DFT results

With PBE+D3(BJ), we obtain for YOI (P4/nmm) a theoretical density of 5.522 g cm⁻³, a ⟨dNN⟩ of 2.612 Å, a cell parameter a of 3.914 Å, a lattice constant c of 9.100 Å and an average nearest-neighbor distance at the 4-coordinate Y site of 2.242 Å. Experiment gives it a = 3.92 Å.

With HSEsol, we obtain for ordered SnS0.25Se0.75 (Pm) (+1% [001] uniaxial strain) a calculated minimum vertical band gap of 1.198 eV. In experiments on unstrained SnS0.25Se0.75 (alloy, Pnma), the band gap is 0.94 eV (300 K).

With PW91, we obtain for Pt2NiCu9 (P4/mmm) (-2% (110) biaxial strain) a calculated bandgap energy of 0.00 eV.

Calculations on Ga2NAs (P3m1) with LDA yield a volume per atom of 16.3 Å^3/atom.

Calculations on NiTa2O6 (P-1) with PET-OMat-S (machine-learned potential) (remark: without LO-TO splitting) yield a highest phonon wavenumber at q = 0 (without LO–TO splitting) of 940 cm^-1.

With GFN1-xTB (tight binding), we obtain for SnSi5C6 (P3m1) (+2.25% (0001) biaxial strain) a volume per atom of 12.0 Å^3/atom.

With RPBE, we obtain for SnSi2O6 (C222) a heat of formation of -1.96 eV atom⁻¹.

With PBEsol+D3, we obtain for sphalerite ZnTe (+2.4% (001) biaxial strain) a calculated minimum vertical band gap of 0.782 eV. In the lab, unstrained ZnTe (F-43m) shows a band gap of 2.26 eV (298 K).

With PBEsol, we obtain for L12 TiAl3 a volume per atom of 15.4 Å^3/atom.

Calculations on h-BN-type MgO with PBE+D3(BJ) yield a volume per atom of 11.4 Å^3/atom. When MgO (Fm-3m) is measured, the volume is 9.31 Å³/atom (296 K, diffraction).

With r2SCAN, we obtain for HfZrN2 (P-6m2) (remark: doubtful: it includes the strain energy of another functional's geometry) a heat of formation of -1.59 eV atom⁻¹.

With HSEsol, we obtain for ordered Zr0.5Hf0.5O2 (P4/mmm) (at the lattice parameters of ZrTiO4) a calculated minimum vertical band gap of 5.069 eV.

With PBEsol, we obtain for Ga2AlAs3 (Imm2) (+0.8% (001) biaxial strain) a maximum distance from Al to its first-shell neighbors of 2.467 Å and a (001) out-of-plane strain of -0.792 %.

Calculations on Pb2ZrTiO6 (I4/m) with PBEsol (remark: doubtful) yield a me* of 0.79 m0.

Calculations on 2H-SiC with PBEsol yield a total-energy difference E − E_P3m1 of 2.16 meV/atom.

Calculations on Pb2Se2VO8Cl (P2_1) (at 2 GPa) with r2SCAN yield a direction-averaged hole mass mh (harmonic mean) of 3.634 m0.

With PBE, we obtain for GeSi13 (R3m) (-2% [1-100] uniaxial strain) a cell parameter a of 3.827 Å, a lattice constant c of 66.69 Å, a theoretical density of 2.546 g cm⁻³, a ⟨dNN⟩ of 2.353 Å, a minimum distance from Ge to its nearest neighbors of 2.372 Å and a maximum distance from Ge to its first-shell neighbors of 2.421 Å.

With PBE, we obtain for ordered SnGe0.5Si1.5N4 (Pm) (shear strain of +0.75% between the [010] and [100] directions) (remark: doubtful) a direction-averaged hole mass mh (harmonic mean) of 1.600 m0.

Calculations on Sn2HfNbO6 (Fm-3m) with PBEsol yield a theoretical density of 7.505 g cm⁻³, a ⟨dNN⟩ of 2.178 Å, a cell parameter a of 8.119 Å and an average nearest-neighbor distance at the 6-coordinate Nb site of 1.997 Å.

With CHGNet 0.3.0 (machine-learned potential), we obtain for Pd (Fd-3m) a volume per atom of 16.5 Å^3/atom. Measurements on Pd (Fm-3m) find a volume of 14.75 Å³/atom (diffraction).

Calculations on Ta2Mo4CN5 (P3m1) (-2% (0001) biaxial strain) with PBE yield a density of states N(E) averaged over approximately EF ± 0.4 eV of 0.376 states/eV per atom, a strain energy per atom of 18.09 meV/atom and an average in-plane stress (σxx + σyy)/2 (tensile > 0) of -14.21 GPa.

Calculations on β-PbO2 (P4_2/mnm) (-1% [001] uniaxial strain) with PBE yield a volume per atom of 14.8 Å^3/atom. Experiment gives unstrained PbO2 (P42/mnm) a volume of 13.87 Å³/atom (diffraction).

With SevenNet-0 (machine-learned potential), we obtain for CdHgZn2S4 (P3m1) (+1.2% biaxial strain in the (0001) plane) (remark: without LO-TO splitting) a highest phonon wavenumber at q = 0 (without LO–TO splitting) of 294 cm^-1.

Calculations on BaSrNb2O6 (P4/mmm) with PBEsol yield a volume per atom of 13.2 Å^3/atom.

Calculations on ordered CaBr0.5I1.5 (P3m1) (at the lattice parameters of Pb2BrI3) with PBE+D3(BJ) (remark: without LO-TO splitting) yield a highest phonon wavenumber at q = 0 (without LO–TO splitting) of 214 cm^-1.

With PBEsol, we obtain for Ge2SiN4 (P2_1/m) (+1% [100] uniaxial strain) a calculated minimum vertical band gap of 2.763 eV.

Calculations on cubic PbHfO3 (Pm-3m) with PBEsol (remark: doubtful) yield a direction-averaged hole mass mh (harmonic mean) of 0.458 m0.

Calculations on Au2PdSn3 (R-3c) with SevenNet-0 (machine-learned potential) yield a frequency of the lowest Γ-point optical mode (negative values denote imaginary frequencies) of 22.48 cm^-1.

Calculations on Mo3VTe8 (P-6m2) (-3% biaxial strain in the (0001) plane) with LDA yield a total magnetic moment per atom of 0.07 μB per atom.

Calculations on Sn6SSe5 (P2/m) with PBE yield a volume per atom of 27.4 Å^3/atom.

With PBEsol, we obtain for NaMnAs (P4/nmm) (+1.2% (110) biaxial strain) (remark: doubtful: the gap is so narrow that the bands may be inverted) a me* of 1.87 m0.

Calculations on Zr2Ru5FeB2 (P4/mbm) with PBE yield a cell parameter a of 9.316 Å and a lattice constant c of 3.077 Å.